{"compound": "GeSiO4", "space_group": "#65", "system": "Bi_Ge defect, sublattice concentration 1/4", "method": "HSE03", "remark": "doubtful", "computed max. energy gap near EF [eV]": 1.694, "M_tot per cell [μ_B]": 0.000, "largest local magnetic moment (spin contribution) [μ_B]": 0.000}
{"compound": "ZrS2", "system": "neutral V_Zr defect in a sheet, 36-atom simulation cell", "method": "DFT-PBE", "remark": "doubtful: the moment doesn't fit the electron count, so bands are partly filled on this k-mesh", "computed max. energy gap near EF [eV]": 1.112, "computed energy gap between occupied and unoccupied states [eV]": 0.000}
{"compound": "Sc2InN3", "space_group": "I4/mmm", "method": "DFT-r2SCAN", "computed max. energy gap near EF [eV]": 0.951, "computed energy gap between occupied and unoccupied states [eV]": 0.951}
{"compound": "4H-ZnS", "space_group": "#186", "system": "Cl_S defect (site 2 of 2), 6.25% Cl doping, +2.4% biaxial strain in the (0001) plane", "observed": "undoped ZnS (4H, P63mc): band gap 3.85 eV", "method": "DFT-PBE", "computed max. energy gap near EF [eV]": 1.805, "computed energy gap between occupied and unoccupied states [eV]": 0.000}
{"compound": "Si2GeO6", "space_group": "#5", "method": "HSE06@PBE", "computed max. energy gap near EF [eV]": 6.493, "computed energy gap between occupied and unoccupied states [eV]": 6.493}
{"compound": "M'-type TaYO4", "system": "neutral Ta_Y defect, 24-atom simulation cell", "observed": "TaYO4 (P2/c): optical gap 5.1 eV (at an unstated temperature, from absorption and luminescence, on a powder)", "method": "DFT-PBE", "computed max. energy gap near EF [eV]": 3.697, "computed energy gap between occupied and unoccupied states [eV]": 0.000}
{"compound": "Ge5Si9", "space_group": "R3m", "method": "GFN1-xTB (tight binding)", "computed max. energy gap near EF [eV]": 0.344, "computed energy gap between occupied and unoccupied states [eV]": 0.344}
{"compound": "MnBi2Se4", "space_group": "P-1", "system": "neutral Se vacancy (site 3 of 4), 28-atom cell", "method": "DFT-r2SCAN", "remark": "not the ground state", "computed max. energy gap near EF [eV]": 0.554, "computed energy gap between occupied and unoccupied states [eV]": 0.554}
{"compound": "PtS", "space_group": "P42/mmc", "system": "As substituting for S, under -0.75% of biaxial strain in the (001) plane, 12.5% As", "observed": "undoped PtS (P42/mmc): band gap 0.64 eV (thermal gap)", "method": "DFT-PBEsol", "computed max. energy gap near EF [eV]": 0.202, "computed energy gap between occupied and unoccupied states [eV]": 0.000}
{"compound": "AlSc2N3", "space_group": "#164", "system": "neutral Al_Sc defect, 24-atom simulation cell", "method": "DFT-PBEsol", "computed max. energy gap near EF [eV]": 0.556, "computed energy gap between occupied and unoccupied states [eV]": 0.556}
{"compound": "GeSb2Se2Te2", "system": "ultrathin sheet", "method": "revTPSS", "computed max. energy gap near EF [eV]": 0.543, "computed energy gap between occupied and unoccupied states [eV]": 0.543}
{"compound": "Sn2SiGeO8", "space_group": "#71", "system": "neutral V_Sn defect, 24-atom simulation cell", "method": "LAK", "remark": "doubtful", "computed max. energy gap near EF [eV]": 1.080}
{"compound": "Ge3N4", "space_group": "#159", "system": "O_N defect (site 3 of 4), sublattice concentration 1/16", "method": "DFT-PBEsol", "computed max. energy gap near EF [eV]": 1.628, "computed energy gap between occupied and unoccupied states [eV]": 0.000}
{"compound": "SiSn", "space_group": "#8", "method": "BLYP", "computed max. energy gap near EF [eV]": 0.416, "computed energy gap between occupied and unoccupied states [eV]": 0.416}
{"compound": "GaInSSe", "space_group": "#187", "system": "Pb_Ga defect, Pb doping level: 12.5%", "method": "HSEsol", "computed max. energy gap near EF [eV]": 0.388, "computed energy gap between occupied and unoccupied states [eV]": 0.000}
{"compound": "CdMgSSe", "space_group": "#25", "system": "neutral V_Mg defect (site 1 of 3), 24-atom simulation cell", "method": "DFT-PBEsol", "remark": "doubtful: the moment doesn't fit the electron count, so bands are partly filled on this k-mesh", "computed max. energy gap near EF [eV]": 1.321, "computed energy gap between occupied and unoccupied states [eV]": 0.000}